Benchmark for alpha-NaSbS2

### Band gap
| source | value | notes |
|---|---|---|
| experiment | 1.73 eV | monoclinic, powder, 300 K, UV-Vis diffuse reflectance |
| DD-RSH-CAM with spin-orbit coupling | 1.56 eV | calculated |
| BLYP | 1.26 eV | calculated |
| r2SCAN+rVV10+SOC | 1.18 eV | calculated |
| DFT-LDA | 0.14 eV | calculated |
| vdW-DF-cx | 0.62 eV | calculated |
| r2SCAN+D3 | 1.01 eV | calculated |
| HSE | 1.55 eV | calculated |
| PBE0 | 2.31 eV | calculated |
| r2SCANh | 1.72 eV | calculated |
| QSGW with the vertex, on the r2SCAN structure | 2.07 eV | calculated |
| r²SCAN | 1.20 eV | calculated |
| r2SCAN-L | 1.17 eV | calculated |
| PBE+D3 | 0.43 eV | calculated |
| HLE17, on the r2SCAN structure | 1.63 eV | calculated |